## cubic copper (Cu) (Fm3̄m, cubic), (001) surface plane, d_slab = 7.1 Å
revPBE results
electron work function: 4.34 eV
measured: work function 4.59 eV (fcc, single crystal, (001) face)

## Rh3Al (P63/mmc), (0001) surface, 8.6 Å film
BLYP results
electron work function: 4.46 eV

## nickel germanide (NiGe), (100) thin film, ca. 8 Å thick, outermost germanium exchanged for aluminum
PBE results
electron work function: 4.21 eV

## Ti3CN2 (Immm), (001) surface, 4.5 Å film
PBEsol results
electron work function: 3.20 eV

## (111)-oriented fcc gold surface, d_slab = 9.4 Å
PBE results
electron work function: 5.18 eV
measured: work function 5.503 eV (fcc, (111) face, 30 K, laser ARPES)

## Mn2PdNi, (110) film, about 8 Å thick (on the ordered crystal's own axes), with Cr for the outermost Mn
PBE results
electron work function: 4.23 eV

## CsCl-type MgPd (Pm-3m), (110) surface, 4.5 Å film
PBE results
electron work function: 3.90 eV

## (001)-oriented orthorhombic W₂MoSi₆ surface (C222, orthorhombic), d_slab = 13.2 Å
PBE results
electron work function: 4.29 eV

## LaBi₃, (111) thin film, ca. 9 Å thick, outermost bismuth exchanged for indium
PBE results
electron work function: 3.58 eV

## Ca₂CuO₂Br₂, neutral vacant Ca site in a sheet, supercell of 28 atoms
r2SCAN results
remark: doubtful
electron work function: 6.55 eV

## hexagonal cobalt(II) selenide (CoSe) (P6₃/mmc, hexagonal), (101̄0) surface plane, d_slab = 6.2 Å
PBE results
electron work function: 4.75 eV

## (110)-oriented orthorhombic PdNi₃ surface (Pmmm, orthorhombic), d_slab = 6.2 Å
PBEsol results
electron work function: 5.19 eV

## indium (In), (001) thin film, ca. 9 Å thick, outermost indium exchanged for gallium
PBEsol results
electron work function: 3.99 eV

## graphite (carbon) (P6₃/mmc, hexagonal), two-dimensional (2D) nanosheet, 4-layer-thick film
rev-vdW-DF2 results
electron work function: 4.46 eV
measured: C (graphene, P63/mmc): work function 4.5 eV (monolayer, UPS)

## (112̄0)-oriented trigonal TaWMo surface (P3m1, trigonal), d_slab = 9.1 Å
PBEsol results
electron work function: 4.70 eV

## (001)-oriented rock-salt zirconium nitride surface, d_slab = 6.9 Å
PBE results
electron work function: 2.31 eV
measured: ZrN (Fm-3m): work function 3.9 eV

## (110)-oriented B2 TiRu surface (Pm3̄m, cubic), d_slab = 8.6 Å
r2SCAN+rVV10 results
electron work function: 4.74 eV

## (110)-oriented L10 FeNi surface, d_slab = 7.0 Å
r2SCAN results
electron work function: 4.64 eV

## MnFe2Ni (Pmmm), (110) surface, 4.1 Å film
PBEsol results
electron work function: 4.31 eV

## awaruite (FeNi₃), (111) surface plane, d_slab = 6.0 Å
PBEsol results
electron work function: 5.16 eV

## TiTaGeSi3 (C2), (100) surface, 6.4 Å film
PBE results
electron work function: 4.25 eV

## (0001)-oriented covellite copper(II) sulfide surface, d_slab = 21.6 Å
PBE+D4 results
electron work function: 3.67 eV

## (100)-oriented orthorhombic Ru₅Si₃ surface (Pbam, orthorhombic), d_slab = 10.4 Å
BLYP results
electron work function: 3.98 eV

## (110)-oriented B19 MgCd surface, d_slab = 4.1 Å
PBEsol results
electron work function: 3.67 eV

## (001)-oriented orthorhombic CaBi₂ surface (Cmcm, orthorhombic), d_slab = 4.5 Å
PBEsol results
electron work function: 3.71 eV

## (110)-oriented CsCl-type ruthenium monosilicide surface (Pm3̄m, cubic), d_slab = 8.3 Å
PBE results
electron work function: 4.88 eV

## (0001)-oriented β-molybdenum disilicide surface (P6₂22, hexagonal), d_slab = 4.4 Å
SCAN results
electron work function: 4.22 eV
measured: MoSi2 (I4/mmm): work function 4.73 eV

## (100)-oriented orthorhombic VMoCo₂Si₂ surface (Pmn2₁, orthorhombic), d_slab = 3.5 Å
PBEsol results
electron work function: 4.73 eV

## (010)-oriented orthorhombic TiVSi₄ surface (Amm2, orthorhombic), d_slab = 3.5 Å
PBEsol results
electron work function: 4.41 eV

## NiSi, (001) film, about 14 Å thick
PBEsol results
electron work function: 4.48 eV

## (111)-oriented cubic Pt₃Hg surface (Pm3̄m, cubic), d_slab = 11.6 Å
r2SCAN+rVV10 results
electron work function: 5.29 eV

## CoNiSi (Pnma), (100) surface, 9.8 Å film
PBEsol results
electron work function: 4.44 eV